## intermetallic CuIr [#187]
vdW-DF-cx results
formation energy per atom: 0.15 eV per atom

## cubic trivanadium silicide
LAK results
remark: doubtful: it includes the strain energy of another functional's geometry
formation energy per atom: -0.44 eV per atom
experimental value: formation enthalpy -185.6 kJ/mol, or -0.4809 eV/atom (powder, calorimetry)

## intermetallic Li3Au [#225]
PBE results
formation energy per atom: -0.41 eV per atom

## Ti4CN3 [Pm-3m]
PBEsol results
formation energy per atom: -1.72 eV per atom

## intermetallic IrRh3Al4 [#229]
PET-OMAD-S (machine-learned potential) results
formation energy per atom: -1.06 eV per atom

## ordered Ba0.25Sr0.75Cl2 [#221]
PET-OMAD-S (machine-learned potential) results
formation energy per atom: -2.56 eV per atom

## AlBNAs [#160]
PBEsol results
formation energy per atom: -0.60 eV per atom

## Zr3CN [R3m]
PW91 results
remark: doubtful: it includes the strain energy of another functional's geometry
formation energy per atom: -1.24 eV per atom

## MgGeN2 [P3m1]
PBEsol results
formation energy per atom: -0.49 eV per atom

## titanium tantalum niobium carbide (TiTaNb2C4) [#123]
PBE results
remark: doubtful: it includes the strain energy of another functional's geometry
formation energy per atom: -0.72 eV per atom

## osmium diselenide [#58]
PBE results
remark: doubtful: it includes the strain energy of another functional's geometry
formation energy per atom: -0.16 eV per atom
experimental value: OsSe2 (Pa-3): formation enthalpy -28.7 kcal/mol (298 K)

## aluminum arsenide
PBEsol results
formation energy per atom: -0.44 eV per atom
experimental value: formation enthalpy -27.8 kcal/mol (298 K)

## intermetallic TiAgPt2 [#187]
vdW-DF2 results
remark: doubtful: it includes the strain energy of another functional's geometry
formation energy per atom: -0.27 eV per atom

## niobium titanium nitride (NbTi3N4) [#65]
MACE-MPA-0 (machine-learned potential) results
formation energy per atom: -1.58 eV per atom

## half-Heusler TiCoAs [F-43m]
LDA results
formation energy per atom: -0.97 eV per atom

## gallium aluminum arsenide (GaAl2As3) [#156]
r2SCAN results
formation energy per atom: -0.57 eV per atom

## PtAgCu2 [I-4m2]
r2SCAN results
formation energy per atom: -0.01 eV per atom

## silver hexachloroplatinate [#225]
r2SCAN results
formation energy per atom: -0.49 eV per atom

## titanium platinum silicide (TiPtSi) [#216]
revTPSS results
formation energy per atom: -0.89 eV per atom

## Ba2NCl [#166]
PBEsol results
formation energy per atom: -1.46 eV per atom

## cubic Laves phase CaPt2
SevenNet-0 (machine-learned potential) results
formation energy per atom: -0.94 eV per atom

## osmium dioxide [#136]
PBEsol results
formation energy per atom: -0.98 eV per atom
experimental value: formation enthalpy -1.022 eV/atom (298.15 K, solid-electrolyte emf with DSC heat capacity)

## zirconium tungsten nitride (ZrWN) [#129]
r2SCAN results
formation energy per atom: -0.23 eV per atom

## intermetallic RuRhAgTi [#216]
MACE-MPA-0 (machine-learned potential) results
formation energy per atom: -0.09 eV per atom

## hafnium titanium carbide (HfTi2C3) [#164]
r2SCAN results
formation energy per atom: -1.03 eV per atom

## AuGaPAs [#156]
PBEsol results
formation energy per atom: 0.02 eV per atom

## MoRu2Al [Fm-3m]
r2SCAN results
formation energy per atom: -0.35 eV per atom

## intermetallic AlCu [#129]
PBEsol results
formation energy per atom: -0.14 eV per atom
experimental value: AlCu (C2/m): formation enthalpy -9.8 kcal/mol (298 K)

## B3N2P [#119]
PBEsol results
formation energy per atom: -0.62 eV per atom

## vanadium niobium nitride (VNb2N3) [#187]
PET-OMAD-S (machine-learned potential) results
formation energy per atom: -1.32 eV per atom

## ZnSe [Fm-3m]
PET-OMAD-S (machine-learned potential) results
formation energy per atom: -0.42 eV per atom
experimental value: ZnSe (F-43m): formation enthalpy -163 kJ/mol (298 K)

## WSiC2 [#156]
revTPSS results
remark: doubtful: it includes the strain energy of another functional's geometry
formation energy per atom: 0.27 eV per atom